Computed values

SevenNet-0 (machine-learned potential) gives Ba4Hg2AsP3 (space group P1) (remark: doubtful: it relaxed to a cell whose proportions differ from the given one's by over 8%) a volume per atom of 32.8 Å³ per atom.
PET-OMat-S (machine-learned potential) gives TaW2Mo8 intermetallic (space group C2/m) a volume per atom of 16.0 Å³ per atom.
EAM (force field) gives Fe3W (space group Pm-3m) a volume per atom of 12.2 Å³ per atom.
MACE-MPA-0 (machine-learned potential) predicts that Y5Fe2 intermetallic (space group C2/c) has a volume per atom of 25.2 Å³ per atom.
HSE06 predicts that Hf7ZrSi2C4 (space group Cm) has a volume per atom of 15.5 Å³ per atom.
PET-OMat-S (machine-learned potential) predicts that Ba2TiMnSe6 (space group P-3m1) has a volume per atom of 25.8 Å³ per atom.
MS0 predicts that hcp Sn (space group P63/mmc) has a volume per atom of 26.2 Å³ per atom. As measured, Sn (I41/amd) has a volume of 27.05 Å³/atom (diffraction).
r²SCAN+SOC predicts that Ir2Rh intermetallic (space group P-3m1) has a volume per atom of 14.1 Å³ per atom.
r²SCAN+rVV10 gives Mn2GeO4 (space group Pbam) (remark: not the ground state) a volume per atom of 10.2 Å³ per atom.
EAM (force field) predicts that Fe5Co2 (space group R-3m) has a volume per atom of 11.5 Å³ per atom.
rev-vdW-DF2 gives AgGaP2SeS5 (space group P1) a volume per atom of 21.0 Å³ per atom.
r2SCAN gives the barium bismuth antimonide Ba4Bi7Sb (space group P2/m) a volume per atom of 36.2 Å³ per atom.
PBEsol gives Au8Zn2Sn intermetallic (space group C2/m) a volume per atom of 17.0 Å³ per atom.
PET-OMat-S (machine-learned potential) predicts that MgScNiCu intermetallic (space group F-43m) has a volume per atom of 15.6 Å³ per atom.
HSE06 gives Mg5STe2Se2 (space group Cm) a volume per atom of 28.1 Å³ per atom.
r2SCAN gives Ru6Ta3Mo3Ni4 intermetallic (space group Fmm2) a volume per atom of 14.0 Å³ per atom.